First-principles data

Task: estimate the DFT-r2SCAN result for the (20-1) surface of BaGd7Sc8O15F (space group Cm, #8) (remark: may be polar).
Answer: E_surf 0.8 J/m^2

Task: estimate the DFT-HSE06 result for Cs8NiPt3As8 (space group C2/m, #12).
Answer: volume 34 A^3/atom

When SiAs (C2/m) is measured, the band gap is 1.45 eV (powder, diffuse reflectance).
Task: estimate the DFT-HSE06 result for SiAs (space group P6_3/mmc, #194).
Answer: calculated band gap 1.3 eV

Task: estimate the DFT-r2SCAN result for Ca4O2(CO4) (space group P-3).
Answer: net spin moment 0.0 μ_B/atom

Task: estimate the DFT-r2SCAN result for YZrAs (space group P4/nmm, #129).
Answer: shear modulus 56 GPa and E 140 GPa

Task: estimate the DFT-r2SCAN result for the (10-14) surface of Ge2(CN2)3 (space group R-3c, #167).
Answer: E_surf 0.2 J/m^2

Task: estimate the DFT-r2SCAN result for Zr15WO9N16 (space group R3, #146).
Answer: D_calc 5.99 g/cm3 and E_coh 7.10 eV/atom

Task: estimate the r2SCAN+rVV10 result for Y4Mg4ON2Se5BrF (space group P-1, #2).
Answer: D_calc 4.78 g/cm3 and E_coh 5.12 eV/atom

Task: estimate the a learned potential, on slabs that it relaxed and DFT didn't result for Cs3Mo12O36(AsO4) (space group I23).
Answer: mean surface energy γ of the equilibrium morphology (slabs relaxed by ML force field, not by DFT) 0.20 J/m^2, relative area of the predominant {hkl} family on the equilibrium crystal shape (ECS), from MLIP-optimized slabs without DFT reoptimization 78 %, equilibrium morphology flatness from MLFF-optimised slabs without DFT re-optimisation 1, Wulff shape elongation (MLIP-relaxed slabs, no DFT relaxation) 1 and Wulff shape sphericity (MLIP-relaxed slabs, no DFT relaxation) 0.88

In experiments on As2Se3 (phase not stated), the formation enthalpy is -0.212 eV/atom (298 K).
Q: What does r2SCAN+D4 give for As2Se3 (space group P2_1/c, #14)?
A: The E_form is -0.1 eV/atom.

Task: estimate the r2SCAN+rVV10 result for Ca4LaCu4O8Cl2 (space group I4/mmm, #139).
Answer: E_form -2.3 eV/atom

Q: What does r2SCAN+rVV10 give for KLa3TeSe2 (space group P4/nmm, #129)?
A: The D_calc is 4.86 g/cm3, the energy above the convex hull of competing phases is 66 meV atom⁻¹, the E_coh is 4.83 eV/atom and the N(EF) is 0.57 per eV per atom.

Q: What does DFT-r2SCAN give for Sr4PdO5 (space group I4/m, #87)?
A: The shear modulus is 53 GPa and the E is 136 GPa.

Task: estimate the DFT-r2SCAN result for the (203) surface of TaNb11Si11B (space group P1, #1).
Answer: E_surf 1.5 J/m^2

Q: What does DFT-r2SCAN give for Y2AlRh2F15 (space group R-3c, #167)?
A: The shear modulus is 27 GPa and the E is 60 GPa.

Q: What does DFT-r2SCAN give for CaTe2O7 (space group P3121)?
A: The E_form is -1.5 eV/atom.

Q: What does HSEsol give for W2FeOsGe2 (space group P-4m2, #115)?
A: The net spin moment is 0.0 μ_B/atom.

Q: What does DFT-r2SCAN give for the (210) surface of GaSnSbO6 (space group P4_2nm, #102) (remark: may be polar)?
A: The E_surf is 1.6 J/m^2.

Task: estimate the DFT-HSE06 result for Cd30SnSe21S11 (space group Cm, #8).
Answer: calculated direct gap Eg^dir 1.39 eV

Q: What does DFT-r2SCAN give for ScMoAl (space group Pnma, #62)?
A: The bulk modulus K is 109 GPa.

Q: What does DFT-r2SCAN give for Co2SiP (space group C2/m, #12)?
A: The bulk modulus K is 208 GPa.

Task: estimate the r2SCAN+U+rVV10 result for Ti7F27 (space group P1).
Answer: calculated direct gap Eg^dir 0.66 eV

When MgSe (rock salt, Fm-3m) is measured, the density is 4.2 g/cm³.
Task: estimate the DFT-r2SCAN result for NiAs-type MgSe.
Answer: D_calc 3.99 g/cm3 and energy above the convex hull of competing phases 269 meV atom⁻¹

Measurements on Ag2Ta4O11 (R-3c) find a band gap of 3.9 eV (powder).
Task: estimate the DFT-HSE06 result for Ag2Ta4O11 (space group R-3c, #167).
Answer: calculated band gap 4.2 eV